Q: What does HSE give for VCrSe4 (space group Imma, No. 74)?
A: The maximum site-projected spin moment is 2.943 μ_B.

Q: What does PBEsol+D3(BJ) give for cubic perovskite potassium magnesium fluoride (space group Pm-3m, No. 221) (+3.6% biaxial strain in the (001) plane)?
A: The lowest optical phonon frequency at Γ (imaginary shown as negative) is 127.7 cm^-1, the average ε∞ is 2.103, the zero-frequency electronic refractive index (directional average) is 1.450 and the birefringence n∥ − n⊥ relative to the optic axis is -0.006.
Measurements on unstrained KMgF3 (Pm-3m) find a refractive index of 1.404 (at 632.8 nm). Measurements on unstrained KMgF3 (cubic perovskite, Pm-3m) find an electronic permittivity of 2.04.

Q: What does GGA-PBE give for magnesium oxide (MgO) (space group P63mc, No. 186)?
A: The static relative permittivity is 6.0.
In the lab, MgO (Fm-3m) shows a static permittivity of 9.65.

Task: estimate the LDA result for La3YO6 (space group Pm) (-1.5% biaxial strain in the (001) plane).
Answer: calculated minimum direct band gap 3.824 eV

Task: estimate the HSE result for ordered Hf0.25Zr0.5Ti0.25S2 (space group Pmm2, No. 25).
Answer: maximum site-projected spin moment 0.124 μ_B

Task: estimate the GGA-PBE result for TiO2 (space group P3221) (+1.6% biaxial strain in the (0001) plane).
Answer: energy difference ΔE with respect to the unstrained lattice 2.199 meV atom⁻¹ and half-trace of the in-plane stress tensor (compression negative) 1.116 GPa

Task: estimate the PET-OMAD-S (machine-learned potential) result for Ta5WN3 (space group Cm) (-1% biaxial strain in the (100) plane).
Answer: energy difference ΔE with respect to the unstrained lattice 3.561 meV atom⁻¹ and half-trace of the in-plane stress tensor (compression negative) -4.417 GPa

Q: What does PET-OMat-S (machine-learned potential) give for CsCl-type CoBe?
A: The volume per atom is 8.7 Å^3/atom.
Experiment gives CoBe (Pm-3m) a volume of 8.85 Å³/atom (diffraction).

Q: What does r²SCAN give for ordered CdTe0.75Se0.25 (space group P-43m, No. 215)?
A: The average electron effective mass is 0.09 m_e.

Q: What does RPBE+U give for a freestanding sheet of chromium(III) oxychloride (CrOCl) (+0.8% biaxial strain in its plane)?
A: The VBM depth below vacuum is 7.19 eV.

Task: estimate the LDA result for indium monotelluride-II.
Answer: volume per atom 28.2 Å^3/atom
Measurements on it find a volume of 29.22 Å³/atom (diffraction).

Task: estimate the GGA-PBEsol result for FePt2Au (space group P4/mmm) (on the lattice of FePt2Ni).
Answer: mean nearest-neighbour (NN) spacing 2.631 Å and Au-site bond length averaged over the 12 nearest neighbours 2.652 Å

Task: estimate the LDA result for MoSTe (space group P3m1) (+1.5% biaxial strain in the (0001) plane).
Answer: electronic density of states near the Fermi level (within about 0.4 eV) 0.123 states/eV per atom

Task: estimate the LAK result for Zn4MnSe5 (space group R3m, No. 160).
Answer: average electron effective mass 0.15 m_e

Task: estimate the r²SCAN+rVV10 result for ordered GeS0.5Se1.5 (space group P3m1, No. 156) (on the lattice of Ti2SSe3).
Answer: calculated VBM–CBM gap 0.00 eV

Task: estimate the r²SCANh result for nickel(II) iodide (NiI2) (space group C2/m, No. 12) (-2.4% uniaxial strain along [100]).
Answer: magnetic moment 0.00 μB per atom

Q: What does r²SCAN+rVV10 give for AlNbO4 (space group P-4m2)?
A: The calculated VBM–CBM gap is 2.65 eV.

Q: What does PET-OMat-S (machine-learned potential) give for ordered Hf0.25Zr0.75O2 (space group I-42m, No. 121) (+1% uniaxial strain along [110])?
A: The energy difference ΔE with respect to the unstrained lattice is 0.763 meV atom⁻¹ and the stress along the uniaxial loading direction (positive for tension) is 2.139 GPa.

Task: estimate the LDA result for AlIn2AsSb2 (space group Imm2, No. 44) (+1.2% biaxial strain in the (100) plane).
Answer: energy difference ΔE with respect to the unstrained lattice 2.240 meV atom⁻¹ and half-trace of the in-plane stress tensor (compression negative) 1.160 GPa

Q: What does PET-OMAD-S (machine-learned potential) give for ordered Hg0.5Zn0.5Te (space group R3m, No. 160) (+2% biaxial strain in the (0001) plane)?
A: The lowest optical phonon frequency at Γ (imaginary shown as negative) is 26.15 cm^-1.

Task: estimate the GGA-PBE result for a freestanding sheet of PtSSe (+1% biaxial strain in its plane).
Answer: electron affinity (EA) 4.50 eV

Task: estimate the r²SCAN result for lutetium niobate (LuNbO4) (space group P-4m2, No. 115).
Answer: hole effective mass (harmonic mean over directions) 1.530 m_e

Task: estimate the GGA-PBE result for Sc2PbCeO6 (space group R32, No. 155).
Answer: mass density 6.533 g cm⁻³, mean nearest-neighbour (NN) spacing 2.144 Å, unit-cell parameter a 5.779 Å, unit-cell edge length c 14.06 Å and Sc-site bond length averaged over the 6 nearest neighbours 2.123 Å

Task: estimate the GGA-PBE result for ScHF (space group F-43m, No. 216).
Answer: elastic modulus C44 30.18 GPa, Poisson's ratio (Voigt–Reuss–Hill average) 0.348, polycrystalline longitudinal sound velocity 6.518 km/s, vt (polycrystal) 3.144 km/s and Debye temperature from elastic wave velocities 472.9 K